Calculations on a (100) slab of intermetallic SrRhNiGa₂ (space group I-4m2, tetragonal) (d_slab = 4.1 Å) with PBEsol+DMFT yield a largest lasting moment of a d shell in the paramagnet of 0.099 μB, a largest instantaneous moment of a d shell of 1.089 μB and a mass enhancement of the quasiparticles of 1.191. With DFT-r2SCAN, we obtain for C incorporated on the N sublattice (site 2 of 2) in hafnium nitride Hf₅N₄ (space group R-3m, rhombohedral) (1 in every 16 substituted) a lattice constant a of 3.196 Å, a lattice constant c of 39.42 Å, a mean distance from the doped site to its 6 nearest neighbours of 2.260 Å and a change in volume per atom of 0.440 %. Calculations on a (110) slab of intermetallic Ta₅Mo₄ (space group I4/mmm, tetragonal) (d_slab = 20.4 Å) with DFT-r2SCAN yield a surface energy of 2.77 J/m2. With DFT-PBEsol, we obtain for a (100)-oriented slab of intermetallic La₂AgSn₂ (≈8-Å-thick layer with the outermost La substituted by Y, indices in the ordered crystal's lattice basis) a density of states within about 0.2 eV of the Fermi level of 0.701 states/eV per atom. Calculations on a (11-20)-oriented slab of Sr₂AsI (≈9-Å-thick layer with the outermost As substituted by P, indices in the ordered crystal's lattice basis) with DFT-PBEsol yield a mean distance to the nearest neighbour of 3.005 Å, a height between the outermost atoms of 6.695 Å and a distance from a replaced site to the nearest atom of the rest of the film of 2.867 Å. With DFT-r2SCAN, we obtain for a (110) slab of intermetallic ZrCoNiSn (space group F-43m, cubic) (d_slab = 6.6 Å) a surface energy of 1.51 J/m2. Calculations on intermetallic TaNb₅ (space group F-43m, cubic) with DFT-r2SCAN yield an energy of formation of 0.13 eV/atom. With MACE-MPA-0 (machine-learned potential), we obtain for a (11-20) slab of intermetallic ZrNiCuAl (space group P-6m2, hexagonal) (d_slab = 8.3 Å) a surface energy of 1.76 J/m2. With DFT-r2SCAN, we obtain for a neutral S antisite on the Mo site in ordered W₀.₅Mo₀.₅S₁.₅Te₀.₅ (space group R3m, rhombohedral) (relative to the pure elements, supercell of 24 atoms) (remark: doubtful: it includes the strain energy of another functional's geometry) a defect formation energy of 4.69 eV. With DFT-PBEsol, we obtain for Cd incorporated on the Mg sublattice (next to 4 Ir, 4 Li and 6 Mg) in intermetallic Li₂MgIr (space group P-43m, cubic) (1 in every 8 substituted) a density of states within about 0.4 eV of the Fermi level of 0.336 states/eV per atom. With r2SCAN+D3(BJ), we obtain for a neutral Cd antisite on the Mg site in ordered Mg₀.₅Cd₀.₅O (space group Pmmn, orthorhombic) (relative to the pure elements, supercell of 32 atoms) (remark: doubtful: it includes the strain energy of another functional's geometry) a defect formation energy of 3.72 eV. Calculations on a (311) slab of calcium fluoride (CaF₂) (space group Fm-3m, cubic) (d_slab = 6.5 Å) with HSEsol yield a calculated smallest direct gap of 8.194 eV. Experimentally, bulk CaF2 (Fm-3m) has a smallest direct gap of 12.1 eV (far-UV reflectance). With DFT-HSE06, we obtain for a (10-10) slab of intermetallic IrCo (space group P-3m1, trigonal) (d_slab = 6.9 Å) a calculated band gap of 0.00 eV. With DFT-r2SCAN, we obtain for Ge incorporated on the Ti sublattice in C15 TiCo₂ (25% Ge doping) a density of states within about 0.4 eV of the Fermi level of 1.320 states/eV per atom. Calculations on the (010) surface of MgLa2PtO6 (space group P21/c) (8.5 Å film) with r2SCAN+D3(BJ)-ATM yield an ionization energy of 5.37 eV. With DFT-PBEsol, we obtain for a neutral vacant Nb site (site 3 of 3) in intermetallic Nb₅Pt₄Cu (space group P4/mmm, tetragonal) (40 atoms per supercell) (remark: doubtful) a density of states within about 0.4 eV of the Fermi level of 0.753 states/eV per atom.